Measurements on BaMgC2O6 (R-3c) find a bulk modulus of 66.2 GPa (single crystal, single-crystal X-ray diffraction in a diamond-anvil cell). According to MACE-MPA-0 (machine-learned potential), BaMgC2O6 [R-3m] has a compression modulus of 68 GPa.

At the vdW-DF-C09 level, Zr3Ge3N8 [R3] (remark: doubtful: it relaxed to a cell whose proportions differ from the given one's by over 8%) shows a m_h* (harmonic average over directions) of 2.415 m₀.

At the PBE level, In2GaAs2Sb [Imm2] (biaxially strained by -1.5% in the (001) plane) shows a distance from As to its farthest first-shell neighbor of 2.675 angstrom and an ε_⊥ (normal to the (001) plane) of 1.444 %.

As measured, SiC (3C, F-43m) at ambient pressure has a smallest direct gap of 6.0 eV (298 K). At the HSE06 level, 4H-carborundum [P63mc] (under 5 GPa) shows a calculated minimum direct energy gap of 4.436 eV.

At the LDA level, LaY3O6 [Cm] (+1.6% uniaxial strain along [001]) (remark: doubtful) shows a m_h* (harmonic average over directions) of 1.028 m₀.

According to PET-OMAD-S (machine-learned potential), In2Ga2P3Sb [Amm2] has a volume of 24.7 Å³ per atom.

At the PBEsol level, Si2CN4 [Aea2] (+2% biaxial strain in the (001) plane, other dimensions held) (remark: doubtful) shows a m_h* (harmonic average over directions) of 1.918 m₀.

At the PBE level, Hf2InS3 [P-3m1] shows a crystal density of 7.103 g/cc, a mean NN distance of 2.723 angstrom, a lattice parameter a of 3.637 angstrom, a c lattice constant of 11.59 angstrom and a mean bond length between the Hf site and its 6 nearest neighbours of 2.560 angstrom.

At the GLLB-SC level, MgCd4ZnTe6 [Cm] shows a m_h* (harmonic average over directions) of 0.249 m₀.

According to r²SCAN, BaCaCu2Se4 [P4/mmm] has a calculated E_g of 0.00 eV.

According to PBEsol, Hf3Si3N8 [Imm2] (at 16 GPa) has a calculated minimum direct energy gap of 2.171 eV.

According to HSE06@PBE, Pb2HfSnO6 [P4/mmm] has a calculated minimum direct energy gap of 3.628 eV.

According to PBEsol, PbFeZr2O6 [P4/mmm] has a net magnetization of 0.40 Bohr magnetons per atom.

At the PBEsol level, Cu2Co3Ni3 [P4mm] shows a net magnetization of 0.87 Bohr magnetons per atom.

According to SCAN, YGa2BN4 [P3m1] has a calculated minimum direct energy gap of 2.131 eV.

At the PBE level, IrPt3Si4 [Pm] shows a density of electronic states g(E) within roughly 0.2 eV on either side of the Fermi level of 0.244 states/eV per atom.

At the LDA level, Ti7Ru3Al4 [P4mm] shows a density of electronic states g(E) within roughly 0.4 eV on either side of the Fermi level of 0.834 states/eV per atom.

At the LDA level, Pb3ZrTi2O9 [Cmmm] shows a calculated E_g of 1.99 eV.

According to PBEsol, PbMgFeH6 [F-43m] has a calculated minimum direct energy gap of 0.543 eV.

At the PBEsol level, an isolated sheet of ordered SnS0.5Se0.5 (cell parameters taken from Ge2SSe) shows a conduction band minimum below the vacuum level of 3.26 eV.

At the r²SCAN level, BaCaHf2O6 [I4mm] (remark: doubtful) shows a m_h* (harmonic average over directions) of 1.497 m₀.

According to PET-MAD-S 1.6+D3(BJ) (machine-learned potential), zinc-blende beryllium selenide [F-43m] (-2.4% axial strain in the [111] direction) has a strain energy of 5.181 meV atom⁻¹ and a uniaxial stress (tension positive) of -4.145 GPa.

At the PBE+D3(BJ) level, ordered W0.75Mo0.25S2 [Imm2] (-4.5% axial strain in the [100] direction) shows a lattice parameter a of 3.011 angstrom, a lattice parameter b of 24.36 angstrom, a c lattice constant of 5.509 angstrom, a crystal density of 7.430 g/cc, a mean NN distance of 2.383 angstrom and a shortest W–neighbor distance in the first coordination shell of 2.383 angstrom.

According to PBEsol, ordered Al0.75Ga0.25Bi [P-43m] (biaxially strained by +1% in the (001) plane) has a crystal density of 6.356 g/cc, a mean NN distance of 2.754 angstrom, a shortest Al–neighbor distance in the first coordination shell of 2.757 angstrom, a distance from Al to its farthest first-shell neighbor of 2.757 angstrom and an ε_⊥ (normal to the (001) plane) of -1.085 %.